Superconducting temperature: theory against experiment

ThPd2B2C (I4/mmm). In the lab it is 14.5 K (LuNi2B2C type) and 14 K. Calculations give 10 K with isotropic Eliashberg theory in PBEsol and 12 K with anisotropic Eliashberg theory in PBEsol.

TaB (Cmcm). In the lab it is 4 K. Calculations give 0 K with anisotropic Eliashberg theory in r²SCAN, 0 K with PBEsol + SOC, 0 K with isotropic Eliashberg theory in r²SCAN and 0 K with r2SCAN meta-GGA.

ScPdGe (P-62m). In the lab it is 0.9 K (by resistivity and heat capacity, on a polycrystal). Calculations give 2.9 K with r²SCAN, by McMillan's formula, 1.6 K with isotropic Eliashberg theory in PBEsol, 2.6 K with r2SCAN meta-GGA, 3 K with r²SCAN, by Allen and Dynes formula, 1.8 K with anisotropic Eliashberg theory in PBEsol and 2.6 K with isotropic Eliashberg theory in r²SCAN.

B2 YCu. In the lab it is 0.33 K (B2 (CsCl type)). Calculations give 0.29 K with r2SCAN meta-GGA, 0.34 K with r²SCAN, by Allen and Dynes formula and 0.34 K with r²SCAN, by McMillan's formula.

pyrite-type CuS2. Experiment gives 1.5 K (by resistivity and heat capacity, on a single crystal). Calculations give 1.6 K with anisotropic Eliashberg theory in r²SCAN, 1.3 K with anisotropic Eliashberg theory in PBEsol, 1.5 K with isotropic Eliashberg theory in r²SCAN and 1.2 K with isotropic Eliashberg theory in PBEsol.

YNiSi3 (Cmmm). Experiment gives 1.36 K (by magnetisation, heat capacity and resistivity, on single crystals). Calculations give 1.4 K with r²SCAN, by McMillan's formula, 1.3 K with r2SCAN meta-GGA and 1.4 K with r²SCAN, by Allen and Dynes formula.

Ta3Be2 (P4/mbm). Experiment gives 1 K (tetragonal). Calculations give 2.5 K with Eliashberg theory (on r²SCAN's linear response, with PBEsol's spin-orbit correction), by isotropic Eliashberg theory.

ThSi2 (P6/mmm). Experiment gives 2.4 K (β) and 2.41 K (β, C32). Calculations give 0.7 K with anisotropic Eliashberg theory in r²SCAN, 0.3 K with anisotropic Eliashberg theory in PBEsol, 0.2 K with isotropic Eliashberg theory in PBEsol and 0.5 K with isotropic Eliashberg theory in r²SCAN.